Br3 C1 Cs4 N1 (R3m) by DFT-r2SCAN => volume 36 Å³/atom
Sc3WN5 (C2/m) by DFT-r2SCAN => volume 12 Å³/atom
palladium oxide Pd2O3 (P2/m) by DFT-r2SCAN => volume 11 Å³/atom
yttrium iron germanide YFe2Ge2 (I4/mmm) by DFT-r2SCAN => volume 17 Å³/atom
As1 Cd4 I1 Se2 (I-42m) by r²SCAN+rVV10 => volume 31 Å³/atom
A15 Nb3Ge (Pm-3n) by DFT-r2SCAN => volume 17 Å³/atom; vs measured: volume 17.25 Å³/atom (diffraction)
B1 C2 Os2 Sc1 (P6_3/mmc) by DFT-r2SCAN => volume 11 Å³/atom
zirconium carbide Zr4C3 (R-3m) by DFT-r2SCAN => volume 15 Å³/atom
sodium iron ruthenium oxide Na2FeRuO6 (P2_1/c) by r²SCAN+U => volume 11 Å³/atom
platinum titanium germanide Pt2TiGe (Pmmn) by DFT-r2SCAN => volume 17 Å³/atom
C1 Mn4 Os1 Ru1 Zn2 (Pmmm) by DFT-r2SCAN => volume 13 Å³/atom
cobalt vanadium oxide Co2V2O7 (C2/c) by r²SCAN+U => volume 13 Å³/atom; vs measured: Co2V2O7 (P21/c): volume 11.71 Å³/atom (diffraction)
calcium scandium sulfide Ca2ScS3 (P-3m1) by DFT-r2SCAN => volume 21 Å³/atom
low-temperature phase MnBi by DFT-r2SCAN => volume 24 Å³/atom; vs measured: volume 24.50 Å³/atom (diffraction)
Cu1 Mo1 S6 Te2 (Pm) by r²SCAN+rVV10 => volume 24 Å³/atom
scandium tin nitride Sc2Sn3N4 (R3m) by r²SCAN+rVV10 => volume 15 Å³/atom
AuCrF7 (P-1) by r²SCAN+U+rVV10 => volume 13 Å³/atom
L10 MnRh by DFT-PBEsol => volume 13 Å³/atom; vs measured: volume 13.75 Å³/atom (diffraction)
hafnium platinum germanide HfPtGe (Pnma) by DFT-PBEsol => volume 17 Å³/atom
As1 Sb1 Se1 Te2 (Pnma) by r²SCAN+rVV10 => volume 30 Å³/atom
cobalt copper germanide Co2CuGe3 (P2_1/c) by DFT-r2SCAN => volume 14 Å³/atom
B4 Be4 H21 Li1 (P4/nmm) by DFT-r2SCAN => volume 11 Å³/atom
intermetallic CoAg6Sn (P4/nmm) by DFT-r2SCAN => volume 18 Å³/atom
Pb2F3 (P-3) by r²SCAN+rVV10 => volume 19 Å³/atom